Computed values

At the r²SCAN+D3(BJ) level, TiPtS<sub>2</sub>Se<sub>2</sub> (space group P3m1) shows a calculated minimum vertical band gap of 0.410 eV.
At the PET-OMAD-S (machine-learned potential) level, NaLiZrSe<sub>3</sub> (space group C2/m) shows a mean atomic volume of 22 Å3/atom.
At the MS-PBEl level, SrAl3Si (space group I4mm) (remark: doubtful) shows a near-Fermi-level density of states (DOS, window half-width ≈ 0.2 eV) of 0.299 states/eV per atom.
At the r2SCAN meta-GGA level, full-Heusler MnCo<sub>2</sub>Sn (+3% biaxial strain in the (001) plane) shows a mean atomic volume of 14 Å3/atom. Experiment gives unstrained MnCo2Sn (Fm-3m) a volume of 13.57 Å³/atom (diffraction).
According to PBEsol+DMFT, ZrV<sub>5</sub>O<sub>3</sub> (space group P31m) has a calculated VBM–CBM gap of 0.0 eV.
At the rVV10 level, PtTiTe<sub>3</sub>S (space group P3m1) shows a lowest zone-centre optic mode frequency (negative when imaginary) of 28.77 cm-1.
At the r2SCAN meta-GGA level, Co2AlGe2 (space group P-3m1) (+2% biaxial strain in the (0001) plane, other dimensions held) shows a lowest zone-centre optic mode frequency (negative when imaginary) of 134.9 cm-1.
At the RS-DDH level, CaWO4 (space group I41/a) (+1% uniaxial strain along [001]) shows a calculated minimum vertical band gap of 6.736 eV.